Simulation summary

At the HSE06 level, a neutral Cu vacancy (site 4 of 5) in NiAgCu5 (I4mm) (35-atom cell, from the pure elements) (remark: doubtful: it includes the strain energy of another functional's geometry) shows a defect formation energy of 0.83 eV.
According to MACE-MPA-0 (machine-learned potential), the (110) surface of Ti5Co4Al (P4/mmm) (4.1 Å film) has a surface energy of 1.68 J/m2.
According to MS1, a C-for-N substitution in InGa3N2As2 (Cmm2) (1 in 8) has a density of states within about 0.4 eV of the Fermi level of 0.141 states/eV per atom.
According to rev-vdW-DF2, a two-dimensional crystal of Ti2Sn3S4Se6 (Cm) (1 layer) (remark: doubtful) has an electron affinity of 5.61 eV.
At the PBEsol level, a neutral Hf interstitial in HfIn2 (P4/mmm) (24-atom cell, Hf-rich) shows a defect formation energy of 0.76 eV.
According to HISS, a Ni-for-Pt substitution in ZrPtSi (P6_3mc) (1 in 12) has a density of states within about 0.4 eV of the Fermi level of 0.182 states/eV per atom.
According to r2SCAN, Ta2CN (P-6m2) has a lattice constant a of 2.994 Å, a lattice constant c of 5.744 Å, a density of 14.45 g/cm³, a mean distance to the nearest neighbour of 2.241 Å and a shortest distance between two atoms of 2.234 Å.
At the PBEsol level, a neutral Ag vacancy in BaAg2Sn3 (P6/mmm) (36-atom cell, from the pure elements) shows a defect formation energy of 0.02 eV.
According to r2SCAN+rVV10, a Ta-for-Ag substitution in delafossite silver aluminate (R-3m) (1 in 7) has a calculated widest gap near the Fermi level of 0.674 eV and a calculated gap between filled and empty levels of 0.422 eV. In the lab, undoped AgAlO2 (3-layer polytype, R-3m) shows a band gap of 3.2 eV (powder, diffuse reflectance).
According to LDA, a Hf-for-Pb substitution in clausthalite (lead selenide) (3.7% Hf) has a net spin moment of the cell of 0.010 μB and a largest spin moment on one atom of 0.002 μB.
At the PBEsol level, the (11-20) surface of MgZr3Rh4 (R-3m) (6.8 Å film) shows a density of states within about 0.2 eV of the Fermi level of 0.691 states/eV per atom.
At the r2SCAN+D3(BJ) level, an As-for-N substitution (site 4 of 4) in YSc6N7 (Immm) (1 in 14) shows a substitution energy of 4.13 eV.
At the PBEsol level, a Mg-for-Cu substitution in CuAl2O4 (copper aluminate) (I4_1/amd) (1 in 4) shows a lattice constant a of 5.723 Å, a lattice constant c of 8.074 Å, a mean distance from the doped site to its 4 nearest neighbours of 1.946 Å and a change in volume per atom of 0.294 %.
According to HSE06, a Zn-for-In substitution in InSn (Pmmn) (25% Zn) has a density of states within about 0.4 eV of the Fermi level of 0.435 states/eV per atom.
At the r2SCAN level, a (100)-oriented surface of CaMgAg5 (I-4m2) (10.6 Å film) shows a mean distance to the nearest neighbour of 2.790 Å, a distance between the film's outermost nuclei of 9.770 Å and a shortest distance between two atoms of 2.691 Å.
According to PBEsol, a neutral vanadium antisite on the Hf site in HfTi2VN4 (P4mm) (32-atom cell) has a density of states within about 0.4 eV of the Fermi level of 0.576 states/eV per atom, a spin polarisation near the Fermi level of 0.64 %, a net spin moment of the cell of 0.222 μB and a largest spin moment on one atom of 0.266 μB.